crystal  space group  case  theory  result  experiment
YAu2  I4/mmm  -  r2SCAN  formation energy from the elements -0.92 eV per atom  formation enthalpy -253.8 kJ/mol (high-temperature direct synthesis calorimetry)
NaCl-type RbH  -  -  LDA  lattice parameter a 5.787 Å  a = 6.05 Å (rock salt)
β-K₂CrO₄  -  -  vdW-DF3-opt2  volume per atom 16.3 Å^3/atom  volume 16.84 Å³/atom (diffraction)
Ti₂Ag  I4/mmm  -  r2SCAN0  volume per atom 16.9 Å^3/atom  -
dolerophanite (Cu₂O(SO₄))  -  -  MS2  magnetic moment per atom 0.00 μ_B/atom  CuS0.5O2.5 (alloy, C2/m): saturation moment per atom 0.0575 μB (along b, 1.5 K, neutron diffraction)
Cs₂SnP₂Se₆  P2₁/c  on the r2SCAN+rVV10 structure  HSE06  theoretical minimum direct band gap 2.71 eV  band gap 2.06 eV (monoclinic)
Ni₃Sn₄  C2/m  -  r2SCAN+D4  C33 192 GPa; C44 70.8 GPa; C66 52.3 GPa  -
9R-BaRuO3  R-3m  -  PBE0  theoretical energy band gap 1.14 eV  -